{"compound": "GaHfN4Zr2", "space_group": "P2/m, #10", "method": "DFT-HSE06", "formation energy [eV per atom]": -1.24}
{"compound": "Ag2HgS2Se2Sn", "space_group": "P1, #1", "system": "P1 ordered phase, 50% dissimilar pairs", "method": "DFT-PBEsol", "formation energy [eV per atom]": -0.18}
{"compound": "Li3Pd8Pt", "space_group": "R-3m, #166", "method": "PET-OMAD-S (machine-learned potential)", "bulk modulus [GPa]": 128}
{"compound": "Be2CdTe3", "space_group": "I4/mmm, #139", "method": "SevenNet-0 (machine-learned potential)", "formation energy [eV per atom]": 0.00}
{"compound": "S8SnTaW2", "space_group": "P3m1, #156", "system": "uniaxial strain ε = +3% along [11-20]", "method": "r2SCAN+D3(BJ)", "density of states within about 0.4 eV of the Fermi level [states/eV per atom]": 0.200, "energy relative to the unstrained cell [meV/atom]": 9.727, "uniaxial stress, positive in tension [GPa]": 5.324}
{"compound": "MoAl5", "space_group": "P6322", "method": "PET-MAD-S 1.6 (machine-learned potential)", "formation energy [eV per atom]": -0.26}
{"compound": "BaSrH2Br4", "space_group": "P1", "system": "P1 order with 67% unlike pairs", "method": "DFT-HSE06", "calculated band gap [eV]": 5.92}
{"compound": "AsBiTl2", "space_group": "I-42d, #122", "method": "BEEF-vdW", "remark": "doubtful: it includes the strain energy of another functional's geometry", "formation energy [eV per atom]": 0.24}
{"compound": "Hf3SSe3Te2", "space_group": "Cm, #8", "system": "uniaxial strain ε = -0.75% along [010]", "method": "MS1", "density of states within about 0.2 eV of the Fermi level [states/eV per atom]": 0.080}
{"compound": "NbPd7", "space_group": "Fm-3m, #225", "system": "pressure: 3 GPa", "method": "SevenNet-l3i5 (machine-learned potential)", "longitudinal speed of sound in a polycrystal [km/s]": 5.126, "transverse speed of sound in a polycrystal [km/s]": 2.290, "elastic Debye temperature [K]": 309.3}
{"compound": "zinc-blende InSb", "space_group": "F-43m, #216", "method": "DFT-HSE06", "remark": "doubtful: it includes the strain energy of another functional's geometry", "formation energy [eV per atom]": -0.23, "experiment": "formation enthalpy = -7.44 kcal/mol (298 K)"}
{"compound": "VAu2Ag6", "space_group": "C2/m", "method": "DFT-r2SCAN", "remark": "not the ground state", "formation energy [eV per atom]": 0.02}
{"compound": "CTi", "space_group": "P6_3/mmc, #194", "method": "WC", "volume [Å³ per atom]": 10.5, "experiment": "CTi (Fm-3m): volume = 10.13 Å³/atom (diffraction)"}
{"compound": "CuNi2Rh3", "space_group": "P3m1, #156", "method": "TM", "remark": "doubtful: it includes the strain energy of another functional's geometry", "formation energy [eV per atom]": 0.10}
{"compound": "Ir4Mg2Si4Sr", "space_group": "I-42m, #121", "system": "pressure: 7.5 GPa", "method": "MS0", "calculated band gap [eV]": 0.00}
{"compound": "ordered LaCuAl0.5Ga2.5", "space_group": "Amm2, #38", "system": "uniaxial strain ε = +2.4% along [001]", "method": "DFT-r2SCAN", "density of states within about 0.2 eV of the Fermi level [states/eV per atom]": 0.313, "energy relative to the unstrained cell [meV/atom]": 3.129, "uniaxial stress, positive in tension [GPa]": 2.027}